1. Ga₄Mn (space group Pnnm, orthorhombic): DFT-HSE06 (remark: not the ground state) calculated energy band gap 0.0 eV; vs lab value: Ga4Mn (Im-3m): band gap 0 eV (a metal, no gap)
2. Al₃GaS₄Te₂ (space group Cm, monoclinic): MS1 conduction-band effective mass 0.43 m0
3. BaCuP (space group P63/mmc): DFT-PBEsol enthalpy of formation -0.8 eV atom⁻¹
4. Na5InO4 (space group C2/m): DFT-PBEsol θD^el 370.4 K
5. ClNaSSr (space group R3m, rhombohedral): PET-OMat-S (machine-learned potential) (remark: without LO-TO splitting) ω_max(Γ) 217 1/cm
6. CdHgZn2Se4 (space group P3m1), at 2 GPa: DFT-HSE06 calculated energy band gap 1.1 eV
7. AlAs₂BGaN (space group Cm, monoclinic): WC volume per atom 16 Å3/atom
8. AuGaTi (space group F4̄3m, cubic), (001) in-plane biaxial strain of -3.6%, no out-of-plane cell relaxation: DFT-r2SCAN E_strained − E_unstrained 48.34 meV/atom, mean in-plane normal stress in the tension-positive convention -12.34 GPa
9. AlCuV (space group I4mm, tetragonal): PET-OMAD-S (machine-learned potential) (remark: without LO-TO splitting) ω_max(Γ) 330 1/cm
10. BiGaIn₄P₄ (space group Imm2, orthorhombic): DFT-PBEsol volume per atom 26 Å3/atom
11. HfRu2Si2 (space group I4/mmm): DFT (LDA) volume per atom 15 Å3/atom
12. LiRbS (space group F4̄3m, cubic): DFT-PBEsol min. optical phonon freq. at Γ (imag. as negative) 119.8 1/cm
13. AuBa₂P (space group Fm3̄m, cubic), +0.75% (111) biaxial strain: PBEsol+D3 E_strained − E_unstrained 0.823 meV/atom, mean in-plane normal stress in the tension-positive convention 0.617 GPa
14. Mg3HgS4 (space group P-43m): GAM incompressibility 52 GPa
15. BrCl₂La (space group R3̄m, rhombohedral): rVV10 min. optical phonon freq. at Γ (imag. as negative) 41.91 1/cm
16. Mn3MoCo4 (space group I4/mmm): DFT-PBEsol (remark: doubtful) ρ 9.392 g/cm^3, mean nearest-neighbour (NN) spacing 2.494 angstrom, cell length a 4.991 angstrom, c lattice constant 7.048 angstrom, mean interatomic distance between molybdenum and its 12 nearest neighbouring atoms 2.494 angstrom, mean interatomic distance between manganese and its 12 nearest neighbouring atoms 2.494 angstrom
17. GaCl3 (space group P-1), at 1.5 GPa: GW (G0W0@r2SCAN) calculated minimum direct energy gap 6.746 eV
18. Al₂HfMgO₆ (space group R3, rhombohedral), in the MgGa₂HfO₆ lattice: DFT-HSE06 calculated energy band gap 6.6 eV
19. AgAl₅Ti (space group P4/mmm, tetragonal): DFT (LDA) density of states within about 0.2 eV of the Fermi energy 0.388 states/eV per atom
20. CdIn₄O₈Zn (space group R3m, rhombohedral): DFT-HSE06 cell length a 6.447 angstrom, c lattice constant 15.44 angstrom, ρ 6.855 g/cm^3, mean nearest-neighbour (NN) spacing 2.115 angstrom, shortest bond length from In to its first coordination sphere 2.095 angstrom, maximum distance from In to its first-shell neighbors 2.216 angstrom
21. alpha-BaZrP2O8 (space group C2/m): DFT-PBEsol (remark: without LO-TO splitting) ω_max(Γ) 1168 1/cm
22. Lu2SnN (space group R-3m): r2SCAN+D3(BJ) volume per atom 19 Å3/atom
23. N₂SnSr (space group I4̄2d, tetragonal): DFT-r2SCAN min. optical phonon freq. at Γ (imag. as negative) 113.0 1/cm
24. Hg₄Se₃Te (space group R3m, rhombohedral): DFT-PBEsol volume per atom 30 Å3/atom
25. Cs₂F₅MoO (space group I4mm, tetragonal), -1.2% (001) biaxial strain: PBEsol0 magnetic moment 0.1 μB per atom
26. 2H-CuAlO2 (space group P63/mmc), -3.6% biaxial strain in the (11-20) plane: r2SCAN+D3(BJ)-ATM (remark: without LO-TO splitting) ω_max(Γ) 926 1/cm; vs lab value: unstrained CuAlO2 (rhombohedral delafossite, R-3m): highest zone-centre phonon 767.2 cm⁻¹ (Raman spectroscopy)
27. Al₅CuNbTi (space group P4/mmm, tetragonal): DFT-HSE06 (remark: doubtful: it includes the strain energy of another functional's geometry) enthalpy of formation -0.3 eV atom⁻¹
28. Ag₂GeHgSSe₃ (space group Cm, monoclinic), +1% (001) biaxial strain: DFT-HSE06 calculated minimum direct energy gap 0.722 eV
29. Ag₅GeIn (space group P4/mmm, tetragonal): DFT-PBEsol (remark: without LO-TO splitting) ω_max(Γ) 196 1/cm
30. Hf2RuRh (space group Fm-3m): SCAN density of states within about 0.2 eV of the Fermi energy 0.727 states/eV per atom
31. MgGeP₂ (magnesium germanium phosphide) (space group I4̄2d, tetragonal): M11 calculated energy band gap 5.9 eV; vs lab value: MgGeP2 (sphalerite, F-43m): band gap 2.0 eV
32. GeNbTi (space group Pmmn, orthorhombic): optB88-vdW (remark: doubtful: it includes the strain energy of another functional's geometry) enthalpy of formation -0.4 eV atom⁻¹